DFT results

Task: estimate the DFT-r2SCAN result for γ-titanium aluminide.
Answer: mean density of states in a window of roughly ±0.2 eV centred on E_F 0.806 states/eV per atom and average electron speed at the Fermi level 4.046 10⁵ m/s

Q: What does DFT-PBEsol give for RuAu₃Al₄ intermetallic (space group P4/mmm)?
A: The enthalpy of formation is -0.40 eV/atom.

Q: What does DFT-r2SCAN give for the cadmium zinc telluride Cd₂Zn₅Te₇ (space group R3m)?
A: The volume per atom is 30.4 A^3/atom.

Task: estimate the OFR2 result for AlCu₇ intermetallic (space group P6̄m2).
Answer: mean density of states in a window of roughly ±0.2 eV centred on E_F 0.261 states/eV per atom

Q: What does TM give for Sr4Ir4Ga2SiGe (space group I4mm) (-1.2% uniaxial strain along [100])?
A: The mean density of states in a window of roughly ±0.4 eV centred on E_F is 0.495 states/eV per atom.

Q: What does DFT-HSE06 give for lithium orthovanadate (space group P2/c)?
A: The calculated minimum direct band gap is 3.860 eV and the orientationally averaged effective hole mass (harmonic average) is 1.363 m_0.
Experiment gives Li3VO4 (Pmn21) an optical gap of 3.87 eV (single crystal, UV-visible transmission edge).

Q: What does DFT-r2SCAN give for KNaCdSnS4 (space group I-4) (+1.5% shear strain between [100] and [001])?
A: The orientationally averaged effective hole mass (harmonic average) is 0.961 m_0, the strain energy is 0.260 meV atom⁻¹ and the τ is 0.207 GPa.

Task: estimate the AM05 result for BaAu₂AlSn intermetallic (space group P4/nmm) (remark: doubtful: it includes the strain energy of another functional's geometry).
Answer: enthalpy of formation -0.60 eV/atom

Task: estimate the DFT-r2SCAN result for TiNiAl₄ intermetallic (space group P1̄).
Answer: enthalpy of formation -0.35 eV/atom

Q: What does DFT-HSE06 give for ε-bismuth(III) oxide (ε = +2% along [100], all other strain components zero)?
A: The calculated band gap is 3.24 eV.
Measurements on unstrained Bi2O3 (phase not stated) find a band gap of 2.8 eV (300 K, direct).

Q: What does PET-MAD-S 1.6+D3(BJ) (machine-learned potential) give for In3AlP3As (space group P3m1) (-2.25% biaxial strain in the (0001) plane, other dimensions held)?
A: The strain energy is 13.41 meV atom⁻¹ and the direction-averaged in-plane stress σ_ip (positive for tension) is -4.064 GPa.

Task: estimate the DFT-HSE06 result for Ni₅Sn intermetallic (space group R32) (ferromagnetic (101̄0) sheets with alternating magnetization).
Answer: calculated band gap 0.00 eV

Task: estimate the DFT-r2SCAN result for Y2RuPt3Si4 (space group P-4m2).
Answer: mean density of states in a window of roughly ±0.2 eV centred on E_F 0.285 states/eV per atom, polycrystalline shear modulus in the Voigt-Reuss-Hill approximation 78.55 GPa, isotropic Young's modulus in the Voigt–Reuss–Hill (VRH) scheme 204.9 GPa, stiffness matrix element C11 279.6 GPa, stiffness matrix element C12 112.3 GPa and stiffness matrix element C13 131.7 GPa

Task: estimate the rev-vdW-DF2 result for VHf₂SSe₅ (space group Cm).
Answer: D_calc 6.802 g/cm^3, average nearest-neighbor distance 2.553 angstrom, a 13.69 angstrom, b-axis lattice constant 3.598 angstrom, length of lattice vector c 8.652 angstrom and ∠(a, c) of the conventional cell 106.9 degrees

Task: estimate the r2SCAN+rVV10 result for the vanadium cobalt nickel silicide V₄CoNi₃Si₄ (space group Pmm2).
Answer: enthalpy of formation -0.23 eV/atom

Q: What does mBEEF give for the hafnium silicide Hf₈Si (space group I4/mmm)?
A: The volume per atom is 20.1 A^3/atom.

Q: What does optB88-vdW give for ReSTe (space group F4̄3m) (remark: doubtful: the gap is so narrow that the bands may be crossed or inverted)?
A: The calculated band gap is 0.05 eV.

Q: What does PBEsol+DMFT give for ZrPdAuTl (space group F-43m)?
A: The calculated band gap is 0.00 eV.

Q: What does DFT-PBEsol give for y-yttrium pyrosilicate (shear strain of +4.5% between the [001] and [010] directions)?
A: The orientationally averaged effective hole mass (harmonic average) is 4.369 m_0, the strain energy is 6.369 meV atom⁻¹ and the τ is 3.536 GPa.

Task: estimate the DFT-r2SCAN result for Nb12AlSi5C6 (space group P-62m).
Answer: mean density of states in a window of roughly ±0.4 eV centred on E_F 0.360 states/eV per atom

Q: What does rev-vdW-DF2 give for CH₂As₄ (space group P1)?
A: The lowest Γ-point phonon frequency excluding acoustic modes (imaginary reported as negative) is 39.65 cm-1.

Task: estimate the AM05 result for Cr₈Ir intermetallic (space group I4/mmm) (-3% uniaxial strain parallel to [001]).
Answer: calculated band gap 0.00 eV

Task: estimate the DFT-PBEsol result for FeNi₄Ga₃ intermetallic (space group P4/mmm).
Answer: D_calc 8.910 g/cm^3, average nearest-neighbor distance 2.480 angstrom, a 2.718 angstrom, length of lattice vector c 12.60 angstrom and ⟨d_NN⟩ (Ga site, 12-fold coordination) 2.564 angstrom

Q: What does DFT-r2SCAN give for SnGe₃O₈ (space group C2/m) (-2% uniaxial strain parallel to [100])?
A: The a is 8.777 angstrom, the b-axis lattice constant is 5.956 angstrom, the length of lattice vector c is 4.561 angstrom, the D_calc is 6.473 g/cm^3, the average nearest-neighbor distance is 1.902 angstrom and the shortest Ge–neighbor distance in the first coordination shell is 1.876 angstrom.